## MoRhCu₂ (P4/mmm, no. 123)
SG4 results
atomic volume: 13.1 Å³/atom

## AlB₂N₃ (Cm, no. 8), +1% (001) biaxial strain
DFT-LDA results
atomic volume: 8.6 Å³/atom

## 3R-MoSe₂, +1.2% (0001) biaxial strain
rev-vdW-DF2 results
atomic volume: 20.9 Å³/atom

## TiNb₂CN₂ (Amm2, no. 38)
DFT (r2SCAN) results
atomic volume: 10.7 Å³/atom

## Ba₂Y₂LiAg₃ (I4mm, no. 107), uniaxial strain ∥ [001]: -1%
DFT (PBEsol) results
atomic volume: 27.4 Å³/atom

## ordered WS₀.₅Te₁.₅ (P3̄m1, no. 164)
r2SCAN+rVV10 results
atomic volume: 23.6 Å³/atom

## ordered Sn₀.₅Si₀.₁₂₅Ge₀.₃₇₅ (P3m1, no. 156)
optB88-vdW results
atomic volume: 30.0 Å³/atom

## Pb3Sn3SeS5 (Cm), -1.5% biaxial strain in the (100) plane
DFT (PBEsol) results
atomic volume: 25.2 Å³/atom

## K₂LiTlCl₆ (Fm3̄m, no. 225)
PET-OMat-S (machine-learned potential) results
atomic volume: 27.7 Å³/atom

## HgPt3Al8 (Pm-3m)
MACE-MPA-0 (machine-learned potential) results
atomic volume: 18.1 Å³/atom

## TiRh₂Cu (P4/mmm, no. 123)
DFT-LDA results
atomic volume: 12.9 Å³/atom

## Ga₂AlP₃ (I4̄m2, no. 119), +1.5% (001) biaxial strain
PET-OMat-S (machine-learned potential) results
atomic volume: 21.2 Å³/atom

## Zr₂MgAl (Cmmm, no. 65)
MS-PBEl results
atomic volume: 20.6 Å³/atom

## Al₄P₂AsSb (I4̄, no. 82)
PET-OMAD-S (machine-learned potential) results
atomic volume: 22.9 Å³/atom

## SnGeSi (C2/m, no. 12), -2.4% (100) biaxial strain
GFN1-xTB (tight binding) results
atomic volume: 25.0 Å³/atom

## Al3P2Sb (P3m1)
mBEEF results
atomic volume: 23.1 Å³/atom

## L12 Pt3Ag (Pm-3m)
PET-OMat-S (machine-learned potential) results
atomic volume: 16.0 Å³/atom
measured: volume = 14.83 Å³/atom (diffraction)

## B19 MoPt, uniaxial strain ∥ [001]: -1%
OFR2 results
atomic volume: 14.9 Å³/atom

## In5AlN3P3 (P3m1)
DFT-LDA results
atomic volume: 18.8 Å³/atom

## Cd₅SnS₄Se₂ (P3̄m1, no. 164)
hybrid DFT (HSE06) results
atomic volume: 21.9 Å³/atom

## ordered In₀.₆Ga₀.₄As (R3m, no. 160), -1.5% (0001) biaxial strain
DFT (PBEsol) results
atomic volume: 25.4 Å³/atom

## WNi₃ (I4/mmm, no. 139), P = 5 GPa
DFT (r2SCAN) results
atomic volume: 11.4 Å³/atom

## Pd₇Te (Fm3̄m, no. 225)
PET-MAD-S 1.6 (machine-learned potential) results
atomic volume: 15.7 Å³/atom

## AlScIrPt (F4̄3m, no. 216)
r2SCAN+rVV10 results
atomic volume: 15.3 Å³/atom